First-principles data

When orthorhombic C2 N2 S1 (Cmce) is calculated with rVV10, the computed smallest valence-to-conduction band gap at the same k-point is 3.585 eV. When monoclinic C4H6O2 (P2_1/c) (pressure: 1.5 GPa) is calculated with rMS-RPBEl, the hole effective mass (harmonic mean over directions) is 4.310 m₀. When tetragonal Ni2 Pt1 Zr5 (P-4m2) is calculated with DFT (PBEsol), the N(E) within ~0.2 eV of EF is 0.851 states/eV per atom. When orthorhombic lanthanum orthotantalate (Cmc2_1) ([100] axis strained uniaxially by -3%) is calculated with DFT (r2SCAN), the atomic volume is 14 A^3/atom. As measured, unstrained LaTaO4 (Cmc21) has a volume of 13.61 Å³/atom (diffraction). We ran DFT (r2SCAN) on cubic Rh1 Ru7 (Fm-3m) and found that its atomic volume is 14 A^3/atom. When tetragonal As4 Bi1 In8 P2 Sb1 (I-42m) is calculated with PET-OMat-S (machine-learned potential), the bulk modulus K is 45 GPa. We ran RPA@PBEsol on tetragonal Co2 Fe1 Ni3 (P4/mmm) (remark: doubtful: it includes the strain energy of another functional's geometry) and found that its ΔEf is 0.0 eV per atom. When rhombohedral In2 O6 Sn1 Sr1 (R-3) is calculated with MS1 (remark: doubtful: it includes the strain energy of another functional's geometry), the ΔEf is -2.0 eV per atom. We ran DFT (PBEsol) on rhombohedral Cr2 Mn1 Se6 Sn1 (R3) and found that its atomic volume is 21 A^3/atom. When monoclinic Hg5 Mg2 S1 Te6 (Cm) is calculated with vdW-DF-cx (remark: doubtful: the gap is so narrow that the bands may be crossed or inverted), the computed bandgap energy is 0.1 eV. When triclinic C10H6Se2 (P-1) is calculated with rVV10 (remark: doubtful: the cell isn't fully relaxed), the atomic volume is 12 A^3/atom. Experimentally, it has a volume of 12.25 Å³/atom (298 K, diffraction). We ran DFT (PBEsol) on MoCu3 (P63/mmc) and found that its atomic volume is 13 A^3/atom. When orthorhombic Al6 As5 In1 P2 (Imm2) is calculated with DFT (r2SCAN) (remark: doubtful), the conduction-band effective mass is 0.37 m₀. When trigonal Ca1 O6 Rh2 (P-31m) (in the SrRh2O6 lattice) is calculated with SCAN, the magnetization M is 0.4 Bohr magnetons per atom. When hcp copper (+4.5% (0001) biaxial strain) is calculated with SCAN, the N(E) within ~0.2 eV of EF is 0.306 states/eV per atom and the Fermi-surface average of vF is 9.994 10⁵ m/s. When MgLa3Ru (Pm-3m) (-0.5% biaxial strain in the (001) plane) is calculated with MS1, the atomic volume is 33 A^3/atom.